Volume: theory against experiment

Na2Cu3(SeO3)4·4H2O (P21/c): calculated: r2SCAN+U 11.14 Å³/atom; DFT-r2SCAN 11.14 Å³/atom | measured: 11.22 Å³/atom (296 K, diffraction)
CsICl2 (R-3m): calculated: DFT-r2SCAN 36.26 Å³/atom; DFT-HSE06 37.81 Å³/atom; DFT-PBEsol 34.34 Å³/atom | measured: 35.27 Å³/atom (diffraction)
CsTbCdSe3 (Cmcm): calculated: DFT (LDA) 29.14 Å³/atom; DFT-HSE06 32.49 Å³/atom; DFT-PBE 33.02 Å³/atom | measured: 31.23 Å³/atom (153 K, diffraction)
KAgSe (P4/nmm): calculated: vdW-DF 28.07 Å³/atom; DFT-PBEsol 25.08 Å³/atom; DFT-HSE06 26.47 Å³/atom | measured: 25.84 Å³/atom (diffraction)